ZrSnS3 (Pnma); r2SCAN+D4 (remark: the highest of several in any direction); wavenumber of the LO mode at the zone centre 337 1/cm
magnesite (MgCO3) (R-3c); AM05; G_iso 63.8 GPa; polycrystalline Young's modulus E 159 GPa; isotropic Poisson ratio ν 0.247; elastic modulus C11 243 GPa; elastic modulus C12 70.5 GPa; elastic modulus C13 53.0 GPa; vs experiment: shear modulus 68 GPa (Voigt-Reuss-Hill average of ultrasonic constants), Young's modulus 169.7 GPa (magnesite), Poisson's ratio 0.251 (calcite type, 298 K, Hill average from measured single-crystal stiffnesses, ultrasonic pulse), C11 259 GPa (magnesite, 298 K), C12 76 GPa (Brillouin scattering), C13 58.8 GPa (ultrasonic)
hexagonal thorium disilicide (ThSi2) (P6/mmm); r2SCAN+D4; a-axis lattice constant 4.098 Å; c-axis length 4.169 Å; vs experiment: a = 4.136, c = 4.126 Å (X-ray diffraction)
monoclinic MoAg2I4O14 (C2/c); r2SCANh; a-axis lattice constant 12.603 Å; lattice constant b 5.689 Å; c-axis length 17.516 Å; unit-cell angle β 99.28 deg